compound; symmetry; system; expt.; method; result
Sc2Co3Si; No. 194; -; a = 4.945, c = 7.91 Å; r2SCAN meta-GGA; "unit cell dimension a 4.983 Å; lattice constant c 7.415 Å"
HfFe4Ge6; No. 121; -; -; HSE06 hybrid DFT; calculated VBM–CBM gap 0.72 eV
CrPS3Te; -; Mn incorporated on the Cr sublattice (Mn_Cr) in a sheet, 1 in every 6 substituted; -; DFT (PBEsol); vacuum work function 5.09 eV
TiTaPtS6; No. 1; -; -; r²SCAN+D3(BJ); "volumetric mass density 5.853 g cm⁻³; mean nearest-neighbor separation 2.380 Å; average nearest-neighbor distance around Ti (CN = 6) 2.449 Å"
SrMg2AuGa; I4mm; neutral Ga vacancy, 25-atom cell; -; r2SCAN meta-GGA; average DOS within approximately ±0.4 eV of the Fermi level 0.498 states/eV per atom
InAl2P3; Cc; S substituting for P (site 3 of 3), 1 in 24; -; HSE06 hybrid DFT; energy of substitution 0.54 eV
B2PAs (1 1 0); No. 122; 6.6 Å thick film; -; DFT (PBEsol); calculated VBM–CBM gap 0.47 eV
YAu6Al (0 1 0); No. 12; 6.5 Å thick film; -; DFT (PBEsol); vacuum work function 4.55 eV